Calculated properties

CdPtO₄H₂ [C2/m] by r²SCAN → volume 10.7 Å³/atom
MgAuGa intermetallic [P-62m] by r²SCAN → volume 17.7 Å³/atom; vs observed: volume = 17.62 Å³/atom (296 K, diffraction)
Cs12Pd5C10 [R-3] by r²SCAN → volume 28.4 Å³/atom
tungsten gallium boride (W₂GaB₂) [Pmmn] by r²SCAN → volume 11.1 Å³/atom
Y₂Po₃ [Fddd] by r²SCAN → volume 37.6 Å³/atom
Pd₂TlPb₃ intermetallic [Fmm2] by r²SCAN → volume 23.3 Å³/atom
lanthanum(III) selenide [Pnma] by HSE → volume 28.1 Å³/atom
MgTiB₂O₆ [R-3] by r²SCAN → volume 9.1 Å³/atom
ordered In₀.₅Ga₀.₅Te [Pbca] by r²SCAN → volume 34.6 Å³/atom
Sc₅Hf₂Ta₃Os₁₀ intermetallic [R-3m] by r²SCAN → volume 16.3 Å³/atom
Ta₂ReZn intermetallic [Fm-3m] by GGA-PBEsol → volume 15.9 Å³/atom
Pd₅Tl intermetallic [C2/m] by r²SCAN → volume 16.0 Å³/atom
titanium vanadium carbide (Ti₂VC₃) [P-3m1] by r²SCAN → volume 9.7 Å³/atom
lanthanum yttrium aluminum oxide (La₇YAl₈O₂₄) [Pm-3m] by HSE → volume 10.7 Å³/atom
calcium yttrium iron oxide (CaYFe₂O₆) [P2₁/m] by r2SCAN+U → volume 11.0 Å³/atom
SrCuSF [P4/nmm] by HSEsol → volume 16.3 Å³/atom; vs observed: volume = 16.94 Å³/atom (diffraction)
TaHf₃NaC₃S₂ [R3m] by r²SCAN → volume 14.5 Å³/atom
LaAgSb2 [P4/nmm] by r²SCAN → volume 26.9 Å³/atom
Mg2TiO4 [Pnma] by HSE → volume 11.2 Å³/atom
ordered CdGe₀.₅Si₀.₅P₂ [I-4] by HSE → volume 21.9 Å³/atom
bismuth indate [Pnma] by r²SCAN → volume 14.5 Å³/atom; vs observed: volume = 13.99 Å³/atom (diffraction)
NiGa₂ intermetallic [Pmm2] by r²SCAN → volume 14.6 Å³/atom
Fe₂RuRh intermetallic [Fm-3m] by r²SCAN → volume 13.4 Å³/atom
Ca4GeSi3 [Pmm2] by r²SCAN → volume 23.9 Å³/atom